At the BLYP level, alpha-Li$_2$IrO$_3$ shows a net spin moment of 0.00 μB/atom.
According to revTPSS, Ba2 Cu1 O6 Te1 [C2/m, #12] (remark: in its own antiferromagnetic order) has a net spin moment of 0.00 μB/atom.
According to PBE, Sc5Pb3 [P63/mcm] has a net spin moment of 0.00 μB/atom.
According to r2SCAN+D3, Rh2VSn [I4/mmm] (remark: in its own antiferromagnetic order) has a net spin moment of 0.00 μB/atom.
According to optB88-vdW, CuF [F-43m] has a net spin moment of 0.00 μB/atom.
At the rVV10 level, cubic nickel oxide NiO [Fm$\bar{3}$m, no. 225] (remark: in its own antiferromagnetic order) shows a net spin moment of 0.00 μB/atom.
At the PBE+U level, corundum-type Co$_4$Nb$_2$O$_9$ (remark: in its own antiferromagnetic order) shows a net spin moment of 0.00 μB/atom.
According to PBEsol, orthorhombic EuMnO$_3$ has a net spin moment of 0.65 μB/atom.
According to PBE, tetragonal Zr$_2$Ga intermetallic [I4/mcm, no. 140] has a net spin moment of 0.00 μB/atom.
According to BLYP, CdI2-type MnI$_2$ (remark: it relaxed far from the starting structure; in its own antiferromagnetic order) has a net spin moment of 0.00 μB/atom.
According to RPBE, tetragonal copper iron sulfide CuFeS$_2$ [I$\bar{4}$2d, no. 122] (remark: in its own antiferromagnetic order) has a net spin moment of 0.00 μB/atom.
At the optB88-vdW level, orthorhombic FeSi$_2$ shows a net spin moment of 0.00 μB/atom.
According to vdW-DF-cx, orthorhombic lutetium cobalt carbide LuCoC$_2$ [Amm2, no. 38] has a net spin moment of 0.00 μB/atom.
When MnPtSn (F-43m) is measured, the saturation moment per atom is 1.17 μB (ground state). At the r2SCANh level, half-Heusler MnPtSn shows a net spin moment of 1.43 μB/atom.
According to PBE0, blythite (Mn$_5$Si$_3$O$_{12}$) has a net spin moment of 1.15 μB/atom.
At the vdW-DF2 level, CdCl2-type NiCl$_2$ (remark: in its own antiferromagnetic order) shows a net spin moment of 0.00 μB/atom.
According to revPBE, Heusler Pd$_2$HfGa has a net spin moment of 0.00 μB/atom.
According to vdW-DF2, hexagonal Sc$_5$Ga$_3$ intermetallic [P6$_3$/mcm, no. 193] has a net spin moment of 0.00 μB/atom.
At the SCAN level, skutterudite LaRu$_4$P$_{12}$ shows a net spin moment of 0.00 μB/atom.
According to PBEsol, Y$_2$C electride [R$\bar{3}$m, no. 166] has a net spin moment of 0.13 μB/atom.
Experiment gives NaFeO2 (R-3m) a saturation moment per atom of 1.25 μB (in a saturating field, pulsed-field magnetization to 25 T). At the r2SCAN+rVV10 level, orthorhombic sodium iron oxide NaFeO$_2$ [Pna2$_1$, no. 33] (remark: in its own antiferromagnetic order) shows a net spin moment of 0.00 μB/atom.
As measured, HgCr2Se4 (Fd-3m) has a saturation moment per atom of 0.806 μB (spinel). At the MS2 level, spinel HgCr$_2$Se$_4$ shows a net spin moment of 0.86 μB/atom.
At the rVV10 level, cubic Cr [Im$\bar{3}$m, no. 229] (remark: in its own antiferromagnetic order) shows a net spin moment of 0.00 μB/atom.
According to LAK, gillespite (BaFeSi$_4$O$_{10}$) (remark: in its own antiferromagnetic order) has a net spin moment of 0.00 μB/atom.